First-principles data

Q: What does first-order quasi-harmonic phonons in HSE06 (with r²SCAN's k-mesh correction) give for orthorhombic MgGeN2 [Pna21, no. 33]?
A: The volume at 300 K with vibrations by HSE06 is 11.81 Å³ per atom and the share of the positive part of the expansion at 300 K that modes with a negative Grüneisen parameter cancel, by HSE06 is 4 %.

Q: What does first-order quasi-harmonic phonons in HSE06 (with r²SCAN's k-mesh correction) give for ScAlO3 perovskite [Pnma]?
A: The volume at 300 K with vibrations by HSE06 is 9.36 Å³ per atom and the share of the positive part of the expansion at 300 K that modes with a negative Grüneisen parameter cancel, by HSE06 is 0.00 %.
Experiment gives ScAlO3 (Pnma) a volume of 9.30 Å³/atom (293 K, diffraction).

Task: estimate the first-order quasi-harmonic phonons in HSE06 (with r²SCAN's k-mesh correction) result for calcium-ferrite-type CaCo2O4.
Answer: volume at 300 K with vibrations by HSE06 9.36 Å³ per atom and share of the positive part of the expansion at 300 K that modes with a negative Grüneisen parameter cancel, by HSE06 0.00 %

Q: What does first-order quasi-harmonic phonons in HSE06 (with r²SCAN's k-mesh correction) give for monoclinic CaLa2TiO6 [P21/c, no. 14]?
A: The volume at 300 K with vibrations by HSE06 is 13.67 Å³ per atom and the share of the positive part of the expansion at 300 K that modes with a negative Grüneisen parameter cancel, by HSE06 is 0.00 %.

Q: What does first-order quasi-harmonic phonons in HSE06 (with r²SCAN's k-mesh correction) give for tetragonal Ag2MgGeSe4 [I-4, no. 82]?
A: The volume at 300 K with vibrations by HSE06 is 26.28 Å³ per atom, the share of the positive part of the expansion at 300 K that modes with a negative Grüneisen parameter cancel, by HSE06 is 28 %, the thermal expansion along a at 300 K by HSE06 is 14.9 10⁻⁶/K, the thermal expansion along b at 300 K by HSE06 is 14.9 10⁻⁶/K, the thermal expansion along c at 300 K by HSE06 is -6.2 10⁻⁶/K and the lowest thermal expansion in any direction at 300 K by HSE06 is -6.2 10⁻⁶/K.

Task: estimate the first-order quasi-harmonic phonons in HSE06 (with r²SCAN's k-mesh correction) result for chalcopyrite CuInTe2.
Answer: volume at 300 K with vibrations by HSE06 30.90 Å³ per atom and share of the positive part of the expansion at 300 K that modes with a negative Grüneisen parameter cancel, by HSE06 12 %
As measured, CuInTe2 (I-42d) has a volume of 29.33 Å³/atom (diffraction).

Task: estimate the first-order quasi-harmonic phonons in HSE06 (with r²SCAN's k-mesh correction) result for orthorhombic YCu2 [Imma, no. 74].
Answer: volume at 300 K with vibrations by HSE06 18.52 Å³ per atom and share of the positive part of the expansion at 300 K that modes with a negative Grüneisen parameter cancel, by HSE06 0.00 %
In experiments on it, the volume is 18.07 Å³/atom (diffraction).

Q: What does first-order quasi-harmonic phonons in HSE06 (with r²SCAN's k-mesh correction) give for gamma-Mg2GeO4?
A: The volume at 300 K with vibrations by HSE06 is 10.14 Å³ per atom and the share of the positive part of the expansion at 300 K that modes with a negative Grüneisen parameter cancel, by HSE06 is 0.00 %.
Experiment gives it a volume of 10.01 Å³/atom (diffraction).

Task: estimate the hybrid HSE06, at 300 K with vibrations result for ilmenite-type ZnMnO3.
Answer: volume at 300 K with vibrations by HSE06 9.87 Å³ per atom

Q: What does first-order quasi-harmonic phonons in HSE06 (with r²SCAN's k-mesh correction) give for coesite (SiO2)?
A: The volume at 300 K with vibrations by HSE06 is 11.65 Å³ per atom and the share of the positive part of the expansion at 300 K that modes with a negative Grüneisen parameter cancel, by HSE06 is 96 %.
In experiments on it, the volume is 11.45 Å³/atom (diffraction).